First-principles data

Mg2C3 (C2/m), +3% (100) biaxial strain, out-of-plane dimension fixed; r²SCAN; lowest optical phonon at the zone centre (negative if imaginary): 207.6 cm⁻¹
NbRuRhGa (F-43m); r²SCAN; density: 10.31 g/cm³; mean distance to the nearest neighbour: 2.676 Å; lattice constant a: 6.180 Å; mean distance from the Nb site to its 8 nearest neighbours: 2.676 Å
Co4Al3Si (Im-3m); PBEsol+SOC; calculated band gap: 0.00 eV
ScGa2N3 (Immm); HSE06; calculated smallest direct gap: 3.072 eV
YAu4In (Cmmm); PBEsol; lowest optical phonon at the zone centre (negative if imaginary): 30.91 cm⁻¹; electron-phonon coupling constant λ: 0.407; electrons' mean free path at 300 K: 8.040 nm
Hg2SiS4 (I-4); r²SCAN; hole mass (harmonic mean over directions): 0.956 m_e
lonsdaleite Si, (10-10)-plane biaxial strain: +3%; r²SCAN (remark: without LO-TO splitting); highest zone-center phonon frequency: 500 cm⁻¹ [experiment: unstrained Si (4-layer polytype, P63/mmc): highest zone-centre phonon = 516 cm⁻¹ (powder, Raman at room temperature)]
Ag2InScSe3S (P1); PBEsol; lowest optical phonon at the zone centre (negative if imaginary): 21.41 cm⁻¹
VCu (P4/mmm); optB86b-vdW (remark: without LO-TO splitting); highest zone-center phonon frequency: 283 cm⁻¹
Na3Sr3AsSb2 (P-62m); PBEsol; mean electron effective mass: 0.12 electron masses
purple gold (AuAl2), -1.5% (111) biaxial strain, out-of-plane dimension fixed; HSEsol+SOC; calculated band gap: 0.00 eV [experiment: unstrained AuAl2 (Fm-3m): band gap = 0 eV (a metal, no gap)]
HfNi2P2 (P-3m1); PBEsol+DMFT; largest lasting moment of a d shell in the paramagnet: 0.089 μB; largest instantaneous moment of a d shell: 1.004 μB; mass enhancement of the quasiparticles: 1.225
Sr2Al3Ge (R-3m); HSE06; density of states within about 0.2 eV of the Fermi level: 0.334 states/eV per atom
HfYB4 (Pmmm); PBEsol; longitudinal speed of sound in a polycrystal: 7.764 km/s; transverse speed of sound in a polycrystal: 5.031 km/s; elastic Debye temperature: 745.2 K
YScO2 (R-3m); r²SCAN+D3(BJ); volume: 16.5 Å³ per atom
TaPdGe (P-6m2); WC (remark: doubtful: the cell isn't fully relaxed); density of states within about 0.2 eV of the Fermi level: 0.676 states/eV per atom; mean Fermi velocity: 4.320 10⁵ m/s
SrCdZn2Si2 (P-3m1); PET-OMat-S (machine-learned potential); bulk modulus: 54 GPa
Zr3HfCN3 (I4mm); r²SCAN; density: 8.615 g/cm³; mean distance to the nearest neighbour: 2.281 Å; lattice constant a: 4.600 Å; lattice constant c: 9.223 Å; mean distance from the Zr site to its 6 nearest neighbours: 2.306 Å
Ga2NAs (P-4m2); LDA; volume: 15.9 Å³ per atom
YSc2InN4 (P4/mmm); LDA (remark: doubtful); hole mass (harmonic mean over directions): 0.539 m_e
Mg2TeSe (P4/nmm), 4 + 4 superlattice; PBEsol; formation energy: -1.01 eV per atom
InGaZnO4 (R3m), +1% uniaxial strain along [0001]; r²SCAN; mean transverse strain: -0.307 %
La3SnO (Pm-3m); HISS; density of states within about 0.2 eV of the Fermi level: 0.750 states/eV per atom
Hf2ZrVN4 (Pmmm); MACE-MPA-0 (machine-learned potential); shear modulus (Hill average): 119.0 GPa; Young's modulus (Hill average): 308.1 GPa; Poisson's ratio (Hill average): 0.295; longitudinal speed of sound in a polycrystal: 6.312 km/s; transverse speed of sound in a polycrystal: 3.405 km/s; elastic Debye temperature: 505.4 K